Simulation summary

[SevenNet-0 (machine-learned potential)] AuCuCoSn intermetallic [#47]: shear modulus (Hill average) = 17.15 GPa, Young's modulus (Hill average) = 49.12 GPa, highest zone-centre vibration of the computed cell = 168.1 cm⁻¹, Poisson's ratio (Hill average) = 0.432, longitudinal speed of sound in a polycrystal = 3.502 km/s, transverse speed of sound in a polycrystal = 1.214 km/s
[r2SCAN] CuAl2-type Ta₂Ni (remark: doubtful: two programs disagree under PBEsol): extinction coefficient at 589 nm = 3.740, extinction coefficient at 193 nm = 2.478
[PBEsol] NiGe2 [Pnnm]: transverse speed of sound in a polycrystal = 2.789 km/s, elastic Debye temperature = 375.1 K
[RPA@r2SCAN] B1 InP: formation energy = -0.06 eV per atom [expt.: InP (F-43m): formation enthalpy = -75 kJ/mol (298 K, thermochemical tables)]
[r2SCAN] Ti₄Fe₂IrRh intermetallic [#123], superlattice with a 1 + 1 repeat: density of states within about 0.4 eV of the Fermi level = 0.573 states/eV per atom, spin polarisation near the Fermi level = 38.19 %, largest spin moment on one atom = 1.742 μB
[HSE06] Y3PSbAs [Pmmn], 2 + 2 superlattice (remark: doubtful: the k-mesh, or the interpolation on it, may be too coarse): density of states within about 0.4 eV of the Fermi level = 0.076 states/eV per atom
[RPA@r2SCAN] V₄Cr intermetallic [#166]: formation energy = -0.03 eV per atom
[PET-OMat-S (machine-learned potential)] HfVFeNi intermetallic [#99]: volume = 13.8 Å³ per atom